GaNbO$_4$ in F$\bar{4}$3m / WC / average volume per atom: 25 Å³/atom; vs experiment: GaNbO4 (C2): volume = 12.59 Å³/atom (diffraction)
Zr$_2$VN in Immm / optB88-vdW / density of states within about 0.2 eV of the Fermi energy: 0.929 states/eV per atom / mean Fermi speed: 2.267 10⁵ m/s
Hg$_3$STe$_2$ in P6$_3$mc / PET-OMAD-S (machine-learned potential) / bulk modulus K: 44 GPa
Ga$_4$SiO$_8$ in C2/m, +4.5% (001) biaxial strain / PBEsol / minimum optical phonon frequency ω$_{min}$ at the Γ point (imaginary modes negative): 64.48 1/cm / mean clamped-ion dielectric constant: 3.965 / long-wavelength index of refraction (isotropic average): 1.991